Simulation summary

B3PW91 gives MnTiF6 (space group R-3) a maximum spin magnetic moment on a single atom of 4.646 Bohr magnetons.
LAK gives rhombohedral bismuth iron oxide (space group No. 161) a maximum spin magnetic moment on a single atom of 4.021 Bohr magnetons. Measurements on it find an ordered moment of 3.7 μB (perovskite, for Fe, neutron diffraction).
HSE predicts that FeAlF5 (space group Immm) has a maximum spin magnetic moment on a single atom of 3.571 Bohr magnetons.
r²SCAN gives CoNa2O2 (space group No. 166) a maximum spin magnetic moment on a single atom of 2.884 Bohr magnetons.
optPBE-vdW predicts that SnMnBa (space group No. 129) has a maximum spin magnetic moment on a single atom of 3.773 Bohr magnetons.
LDA+U gives FeLiF6 (space group No. 148) (remark: doubtful: it relaxed to a cell whose proportions differ from the given one's by over 8%) a maximum spin magnetic moment on a single atom of 2.641 Bohr magnetons.
GGA-PBEsol gives NiZn5O6 (space group No. 12) (shear strain of +1.5% between the [100] and [010] directions) a maximum spin magnetic moment on a single atom of 1.530 Bohr magnetons, an energy difference ΔE with respect to the unstrained lattice of 0.472 meV/atom and a τ_shear of 1.056 GPa.
rev-vdW-DF2+U gives FeLa2KO6 (space group No. 148) a maximum spin magnetic moment on a single atom of 3.021 Bohr magnetons.
r²SCAN gives iron monoxide (space group No. 63) a maximum spin magnetic moment on a single atom of 3.409 Bohr magnetons. In the lab, FeO (Fm-3m) shows an ordered moment of 4.03 μB (for Fe, for the composition Fe₀.₉₉O, at 8 K, by neutron diffraction, on a powder).
r²SCAN predicts that Ba2IrNiO6 (space group Fm-3m) has a maximum spin magnetic moment on a single atom of 1.763 Bohr magnetons.
LDA predicts that MnGa2Se4 (space group I-42m) has a maximum spin magnetic moment on a single atom of 4.000 Bohr magnetons. Experiment gives MnGa2Se4 (I-4) an ordered moment of 4.8 μB (for Mn, neutron powder diffraction at 4.2 and 3 K).
HSE gives Sr3Fe2O5 (space group Immm) a maximum spin magnetic moment on a single atom of 3.556 Bohr magnetons. As measured, it has an ordered moment of 2.76 μB (for Fe, at 1.4 K, by neutron diffraction, on a powder).